First-principles data

Formula & Symmetry & lab value & Theory & Bulk elastic modulus [GPa] \\
\hline
Sc2AlSi2 & P4/mbm & - & DFT-r2SCAN & 108 \\
YTa2N4 & Cmcm & - & DFT-r2SCAN & 268 \\
θ-CuAl2 & I4/mcm & bulk modulus 117 GPa (powder, equation of state fit) & DFT-r2SCAN & 115 \\
La3Ni6Zn5 & Immm & - & DFT-r2SCAN & 92 \\
Hf2TcIn & P4/mmm & - & DFT-r2SCAN & 142 \\
monoclinic AsIn3P2 & Cc, monoclinic & - & r2SCAN+rVV10 & 67 \\
Ta2NiBe16 & R3m & - & DFT-r2SCAN & 156 \\
orthorhombic Li2Sn3Sr2 & Cmcm, orthorhombic & - & DFT-r2SCAN & 33 \\
monoclinic Ge2MnNi3 & P21/m, monoclinic & - & DFT-r2SCAN & 143 \\
rhombohedral CuGePSe & R3m, rhombohedral & - & DFT-r2SCAN & 78 \\
ErScIn & P63/mmc & - & DFT-r2SCAN & 65 \\
rhombohedral GeSc5Te4 & R-3m, rhombohedral & - & r2SCAN+rVV10 & 71 \\
BiTaO4 & Pnna & - & DFT-r2SCAN & 105 \\
tetragonal Al5CuW2 & P4/mmm, tetragonal & - & DFT-r2SCAN & 168 \\
trigonal CGe2Ti6 & P-3m1, trigonal & - & DFT-r2SCAN & 134 \\
cubic La3MgN & Pm-3m, cubic & - & DFT-r2SCAN & 58 \\
orthorhombic calcium hafnate & - & - & DFT-r2SCAN & 170 \\
Hf5Sb4 & I4/m & - & DFT-r2SCAN & 56 \\
orthorhombic BFeW & Pnma, orthorhombic & - & DFT-r2SCAN & 287 \\
SrHfO3 & Pnma & - & DFT-r2SCAN & 167 \\
rhombohedral Np2Ru3Si & R-3m, rhombohedral & - & DFT-r2SCAN & 160 \\
NaCa4B3N6 & Im-3m & - & DFT-r2SCAN & 90 \\
Nb4O5 & P42/nmc & - & DFT-r2SCAN & 247 \\
orthorhombic In3Mg2Zr & Cmmm, orthorhombic & - & DFT-r2SCAN & 69 \\
trigonal Ba4I3Te2 & P-3m1, trigonal & - & DFT-r2SCAN & 13 \\
wurtsalt N2ZnZr & P3m1, trigonal & - & DFT-r2SCAN & 193 \\
orthorhombic GaGe3Ti2 & C222, orthorhombic & - & DFT-r2SCAN & 119 \\
tetragonal Ga2MoNi9 & P4/mmm, tetragonal & - & DFT-r2SCAN & 219 \\
orthorhombic AlIn2N3 & Cmc21, orthorhombic & - & r2SCAN+rVV10 & 164 \\
orthorhombic Mg3SSe2 & Cmc21, orthorhombic & - & DFT-r2SCAN & 53 \\
B20 SiTc & - & - & DFT-r2SCAN & 242 \\
YMgIn2 & I-42m & - & DFT-r2SCAN & 55 \\